Calculated properties

InGaAlP3 (P3m1), -1% biaxial strain in the (0001) plane / GGA-PBEsol / unit-cell parameter a 3.912 angstrom / unit-cell edge length c 9.777 angstrom / calculated density 3.901 g/cm3 / mean nearest-neighbour distance 2.380 angstrom / shortest Ga–X distance (X in the first shell) 2.362 angstrom / longest Ga–neighbour distance in the first coordination sphere 2.384 angstrom
rhombohedral HfO<sub>6</sub>Pb<sub>2</sub>Zr (R3m), +0.5% uniaxial strain parallel to [11-20] / GGA-PBEsol / unit-cell parameter a 5.842 angstrom / unit-cell edge length c 14.50 angstrom / calculated density 9.035 g/cm3 / mean nearest-neighbour distance 2.108 angstrom / shortest Zr–X distance (X in the first shell) 2.032 angstrom / longest Zr–neighbour distance in the first coordination sphere 2.171 angstrom
TiSi2C2Sn (P3m1) / GGA-PBEsol / unit-cell parameter a 3.092 angstrom / unit-cell edge length c 10.26 angstrom / calculated density 4.824 g/cm3 / mean nearest-neighbour distance 2.067 angstrom
monoclinic AgBr<sub>4</sub>Sc (P2/m), -0.8% uniaxial strain parallel to [001] / PBE+D3(BJ) / unit-cell parameter a 6.213 angstrom / unit-cell edge length b 3.900 angstrom / unit-cell edge length c 6.950 angstrom / calculated density 4.660 g/cm3 / mean nearest-neighbour distance 2.680 angstrom / shortest Sc–X distance (X in the first shell) 2.630 angstrom
tetragonal NbO<sub>6</sub>Sr<sub>2</sub>Ti (P4/mmm) / GGA-PBEsol / unit-cell parameter a 3.963 angstrom / unit-cell edge length c 7.916 angstrom / calculated density 5.502 g/cm3 / mean nearest-neighbour distance 2.124 angstrom / shortest O–X distance (X in the first shell) 1.966 angstrom / longest O–neighbour distance in the first coordination sphere 1.992 angstrom
orthorhombic ordered Si<sub>0.5</sub>Ge<sub>0.5</sub> (Ama2) / GGA-PBEsol / unit-cell parameter a 3.932 angstrom / unit-cell edge length b 11.10 angstrom / unit-cell edge length c 7.860 angstrom / calculated density 3.899 g/cm3 / mean nearest-neighbour distance 2.382 angstrom / shortest Si–X distance (X in the first shell) 2.366 angstrom
monoclinic C<sub>3</sub>Si<sub>5</sub> (Pm), -1% uniaxial strain parallel to [100] / r²SCAN / unit-cell parameter a 5.677 angstrom / unit-cell edge length b 3.183 angstrom / unit-cell edge length c 5.888 angstrom / calculated density 2.901 g/cm3 / mean nearest-neighbour distance 1.840 angstrom / shortest Si–X distance (X in the first shell) 1.844 angstrom
monoclinic N<sub>5</sub>NbTi<sub>4</sub> (C2/m) / GGA-PBE / unit-cell parameter a 10.06 angstrom / unit-cell edge length b 3.026 angstrom / unit-cell edge length c 7.435 angstrom / calculated density 5.981 g/cm3 / mean nearest-neighbour distance 2.115 angstrom / lattice parameter β (conventional cell) 119.6 °
WC-type NbN (P-6m2), at 8 GPa / GGA-PBEsol / unit-cell parameter a 2.910 angstrom / unit-cell edge length c 2.837 angstrom / calculated density 8.533 g/cm3 / mean nearest-neighbour distance 2.199 angstrom / shortest N–X distance (X in the first shell) 2.199 angstrom / longest N–neighbour distance in the first coordination sphere 2.199 angstrom; vs measured: NbN (P-6m2) at ambient pressure: a = 2.94, c = 2.79 Å (diffraction); NbN (hexagonal) at ambient pressure: density = 8.4 g/cm³
rhombohedral ordered Hg<sub>0.8</sub>Zn<sub>0.2</sub>S (R3m), (10-10) biaxial strain, ε = -0.8% / GGA-PBE / unit-cell parameter a 4.171 angstrom / unit-cell edge length c 50.80 angstrom / calculated density 6.750 g/cm3 / mean nearest-neighbour distance 2.508 angstrom / shortest S–X distance (X in the first shell) 2.340 angstrom / longest S–neighbour distance in the first coordination sphere 2.576 angstrom
monoclinic As<sub>4</sub>Fe<sub>4</sub>KSr (C2/m), +0.5% uniaxial strain parallel to [001] / GGA-PBEsol (remark: doubtful) / unit-cell parameter a 12.80 angstrom
monoclinic ordered Ge<sub>0.9375</sub>Si<sub>0.0625</sub> (Pm), pressurized to 2 GPa / GGA-PBEsol / unit-cell parameter a 6.857 angstrom / unit-cell edge length b 3.971 angstrom / unit-cell edge length c 13.01 angstrom / calculated density 5.240 g/cm3 / mean nearest-neighbour distance 2.424 angstrom / shortest Si–X distance (X in the first shell) 2.395 angstrom
monoclinic As<sub>4</sub>CrMn<sub>7</sub>P<sub>2</sub> (Cm) / GGA-PBE / unit-cell parameter a 13.11 angstrom / unit-cell edge length b 3.331 angstrom / unit-cell edge length c 8.797 angstrom / lattice parameter β (conventional cell) 100.1 °
tetragonal MgN<sub>2</sub>RbSc (P-4m2) / GGA-PBE / unit-cell parameter a 3.952 angstrom / unit-cell edge length c 6.576 angstrom / calculated density 2.954 g/cm3 / mean nearest-neighbour distance 2.345 angstrom
monoclinic MgMn<sub>7</sub>O<sub>8</sub> (Cm) / PBE+U / unit-cell parameter a 11.72 angstrom / unit-cell edge length b 6.889 angstrom / unit-cell edge length c 5.433 angstrom / lattice parameter β (conventional cell) 90.20 °
cubic K<sub>3</sub>MoF<sub>6</sub> (potassium hexafluoromolybdate(III)) (Fm-3m), pressurized to 5 GPa / GGA-PBEsol / unit-cell parameter a 8.681 angstrom / calculated density 3.322 g/cm3 / mean nearest-neighbour distance 2.252 angstrom / shortest F–X distance (X in the first shell) 2.006 angstrom / longest F–neighbour distance in the first coordination sphere 2.006 angstrom / volumetric change -9.483 %; vs measured: K3MoF6 ((NH4)3FeF6 type, Fm-3m) at ambient pressure: a = 8.784 Å (single crystal, X-ray diffraction), density = 3.23 g/cm³
titanium dioxide(B), (001) biaxial strain, ε = -1% / GGA-PBEsol / unit-cell parameter a 12.05 angstrom / unit-cell edge length b 3.696 angstrom / unit-cell edge length c 6.584 angstrom / calculated density 3.777 g/cm3 / mean nearest-neighbour distance 1.844 angstrom / shortest Ti–X distance (X in the first shell) 1.768 angstrom; vs measured: TiO2 (C2/m): a = 12.179, b = 3.741, c = 6.525 Å (powder, diffraction, on the paper's own axes); unstrained TiO2 (TiO2(B), monoclinic, C2/m): density = 3.73 g/cm³
InGaPSb (P3m1), +1.2% biaxial strain in the (0001) plane / GGA-PBEsol / unit-cell parameter a 4.276 angstrom / unit-cell edge length c 6.923 angstrom / calculated density 5.110 g/cm3 / mean nearest-neighbour distance 2.494 angstrom / shortest Sb–X distance (X in the first shell) 2.636 angstrom / longest Sb–neighbour distance in the first coordination sphere 2.825 angstrom
rhombohedral Cl<sub>3</sub>Cs<sub>2</sub>I<sub>3</sub>Pt (R3m) / GGA-PBE / unit-cell parameter a 8.036 angstrom / unit-cell edge length c 19.37 angstrom / calculated density 4.358 g/cm3 / mean nearest-neighbour distance 2.813 angstrom
tetragonal Pb<sub>3</sub>S<sub>4</sub>Sn (P4/mmm), (110) biaxial strain, ε = +0.8% / GGA-PBEsol / unit-cell parameter a 4.156 angstrom / unit-cell edge length c 11.85 angstrom / calculated density 7.043 g/cm3 / out-of-plane strain normal to (110) -0.160 %
monoclinic PtSe<sub>4</sub>Zr (P2/c) / PBE+D3(BJ) / unit-cell parameter a 5.924 angstrom / unit-cell edge length b 7.137 angstrom / unit-cell edge length c 6.397 angstrom / calculated density 7.400 g/cm3 / mean nearest-neighbour distance 2.567 angstrom / lattice parameter β (conventional cell) 92.17 °
hexagonal barium titanium sulfide (P6<sub>3</sub>/mmc) / GGA-PBE / unit-cell parameter a 6.786 angstrom / unit-cell edge length c 5.841 angstrom / calculated density 4.011 g/cm3 / mean nearest-neighbour distance 2.626 angstrom / shortest S–X distance (X in the first shell) 2.434 angstrom / longest S–neighbour distance in the first coordination sphere 2.434 angstrom; vs measured: a = 6.73, c = 5.829 Å (BaNiO3 type, hexagonal axes, may be orthorhombic)
tetragonal stannous fluoride / GGA-PBEsol / unit-cell parameter a 5.050 angstrom / unit-cell edge length c 8.181 angstrom / calculated density 4.988 g/cm3 / mean nearest-neighbour distance 2.127 angstrom; vs measured: SnF2 (monoclinic, C2/c): density = 4.85 g/cm³
rhombohedral CsMnCl<sub>3</sub> (cesium manganese chloride) (R-3m), +1.5% uniaxial strain parallel to [1-100] / GGA-PBEsol (remark: not the ground state) / unit-cell parameter a 7.277 angstrom / unit-cell edge length c 26.88 angstrom / calculated density 3.602 g/cm3 / mean nearest-neighbour distance 2.716 angstrom / shortest Mn–X distance (X in the first shell) 2.491 angstrom / longest Mn–neighbour distance in the first coordination sphere 2.532 angstrom; vs measured: unstrained CsMnCl3 (CsMnCl3 I (rhombohedral, 9-layer), R-3m): density = 3.48 g/cm³ (immersion); unstrained CsMnCl3 (CsMnCl3-I, rhombohedral, R-3m): a = 7.288, c = 27.44 Å
monoclinic La<sub>2</sub>PbS<sub>6</sub>Sn (P2<sub>1</sub>/c), -1.2% uniaxial strain parallel to [100] / GGA-PBEsol / unit-cell parameter a 9.651 angstrom / unit-cell edge length b 6.718 angstrom / unit-cell edge length c 7.513 angstrom / calculated density 5.427 g/cm3 / mean nearest-neighbour distance 2.654 angstrom / shortest Sn–X distance (X in the first shell) 2.493 angstrom
Ga4SeS3 (P3m1), -0.8% biaxial strain in the (0001) plane / PBE+D3(BJ) / unit-cell parameter a 3.620 angstrom / unit-cell edge length c 15.64 angstrom / calculated density 4.247 g/cm3 / mean nearest-neighbour distance 2.379 angstrom / shortest Ga–X distance (X in the first shell) 2.358 angstrom / longest Ga–neighbour distance in the first coordination sphere 2.456 angstrom
RuIrGeSi (P4mm), +1% biaxial strain in the (001) plane / GGA-PBEsol / unit-cell parameter a 2.928 angstrom / unit-cell edge length c 6.296 angstrom / calculated density 12.12 g/cm3 / mean nearest-neighbour distance 2.545 angstrom / shortest Ru–X distance (X in the first shell) 2.496 angstrom / longest Ru–neighbour distance in the first coordination sphere 2.928 angstrom
Sb<sub>2</sub>SnTe<sub>4</sub>, two-dimensional crystal / GGA-PBEsol / unit-cell parameter a 4.293 angstrom / mean nearest-neighbour distance 3.039 angstrom / z<sub>max</sub> − z<sub>min</sub> of the atomic positions 11.01 angstrom
hexagonal ordered W<sub>0.25</sub>Mo<sub>0.75</sub>Ru (P-6m2) / GGA-PBE / unit-cell parameter a 2.773 angstrom / unit-cell edge length c 17.82 angstrom / calculated density 12.26 g/cm3 / mean nearest-neighbour distance 2.739 angstrom
RuCoSi2 (P4/mmm), at 3 GPa / GGA-PBEsol / unit-cell parameter a 2.864 angstrom / unit-cell edge length c 5.505 angstrom / calculated density 7.950 g/cm3 / mean nearest-neighbour distance 2.424 angstrom / shortest Ru–X distance (X in the first shell) 2.501 angstrom / longest Ru–neighbour distance in the first coordination sphere 2.864 angstrom
rhombohedral ordered In<sub>0.8</sub>Ga<sub>0.2</sub>Sb (R3m) / GGA-PBE / unit-cell parameter a 4.636 angstrom / unit-cell edge length c 56.78 angstrom / calculated density 5.363 g/cm3 / mean nearest-neighbour distance 2.817 angstrom / shortest Sb–X distance (X in the first shell) 2.702 angstrom / longest Sb–neighbour distance in the first coordination sphere 2.874 angstrom
FePd (R-3m), -2% biaxial strain in the (10-10) plane / GGA-PBE / unit-cell parameter a 2.757 angstrom / unit-cell edge length c 12.79 angstrom / calculated density 9.799 g/cm3 / mean nearest-neighbour distance 2.648 angstrom / shortest Fe–X distance (X in the first shell) 2.648 angstrom / longest Fe–neighbour distance in the first coordination sphere 2.757 angstrom